Compound & Space group & Case & Method & Remark & Result & lab value \\
\hline
Fe3Co2Ni & Cmmm & -1.5% uniaxial strain along [100] & EAM (force field) & doubtful: it relaxed to a cell whose proportions differ from the given one's by over 8% & volume 11 Å³ per atom & - \\
Mn2Nb4Si5 & Ibam, No. 72 & - & PBE & - & largest spin moment on one atom 2.080 μB & - \\
Rb2MnF6 & Fm-3m & -0.8% biaxial strain in the (111) plane & PBEsol & - & volume 17 Å³ per atom & unstrained Rb2MnF6 (Fm-3m): volume = 16.64 Å³/atom (diffraction) \\
NaCrSe2 & C2/m, No. 12 & at 3 GPa & mBJ & not the ground state & hole mass (harmonic mean over directions) 0.529 m_e; largest spin moment on one atom 2.744 μB & NaCrSe2 (R-3m) at ambient pressure: ordered moment = 2.36 μB (for Cr, powder neutron diffraction) \\
manganese telluride (MnTe) & Cmc21, No. 36 & - & PBE & - & net moment 0.0 μB per atom & - \\
SnMoSe4 & P2/m, No. 10 & - & LDA & - & volume 23 Å³ per atom & - \\
Sr3SnSe & P3m1 & - & MACE-MPA-0 (machine-learned potential) & without LO-TO splitting & top optical phonon 160 cm⁻¹ & - \\
IrPt7Ge2Si6 & Pm, No. 6 & on the lattice of IrNi7Ge2Si6 & PBE & - & mean distance to the nearest neighbour 2.357 Å; mean distance from the Pt site to its 10 nearest neighbours 2.545 Å & - \\
TiVSi4 & F222, No. 22 & +2% biaxial strain in the (100) plane, other dimensions held & r²SCAN & - & density of states within about 0.2 eV of the Fermi level 0.346 states/eV per atom; energy relative to the unstrained cell 13.51 meV/atom; mean in-plane stress, positive in tension 7.798 GPa & - \\
Ge5SnSiC5 & Pm, No. 6 & -1% uniaxial strain along [010] & r²SCAN & - & calculated band gap 0.0 eV & - \\
Pb2NiN2 & I4/mmm & at 12 GPa & rev-vdW-DF2 & - & change in volume -15.88 % & - \\
YPb2TaO6 & P4/mmm, No. 123 & at 12 GPa & PBE & - & lattice constant a 4.120 Å; lattice constant c 8.228 Å; density 9.276 g/cm³; mean distance to the nearest neighbour 2.160 Å; shortest distance from Ta to its first shell of neighbours 1.919 Å; longest distance from Ta to its first shell of neighbours 2.060 Å & - \\
fluorite-type tin dioxide & Fm-3m, No. 225 & - & PBEsol & without LO-TO splitting & top optical phonon 517 cm⁻¹ & SnO2 (rutile, P42/mnm): highest zone-centre phonon = 779.2 cm⁻¹ (powder, Raman) \\
beta-GaAlO3 & C2/m & +3.6% biaxial strain in the (010) plane & HSE06@PBE & - & calculated band gap 4.4 eV & GaAlO3 (alloy, R-3c): band gap = 6.45 eV (film, XPS energy-loss onset) \\
w-aluminum nitride & - & on the lattice of GaN & PBE & - & elastic constant C33 284.9 GPa; elastic constant C44 101.8 GPa; Poisson's ratio (Hill average) 0.155; longitudinal speed of sound in a polycrystal 9.812 km/s; transverse speed of sound in a polycrystal 6.270 km/s; elastic Debye temperature 901.9 K & unstrained AlN (P63mc): transverse speed of sound = 6.27 km/s (typical polycrystalline ceramic, density 3.23 g/cm3); unstrained AlN (hexagonal, P63mc): Poisson's ratio = 0.25 (ceramic), Debye temperature = 950 K (from elastic constants, from polycrystalline elastic constants); unstrained AlN (wurtzite, P63mc): C33 = 395 GPa, C44 = 120 GPa (300 K), longitudinal speed of sound = 10127 m/s \\
γ-silicon nitride & - & - & PBE & - & volume 8 Å³ per atom & Si3N4 (P63/m): volume = 10.39 Å³/atom (150 K, diffraction) \\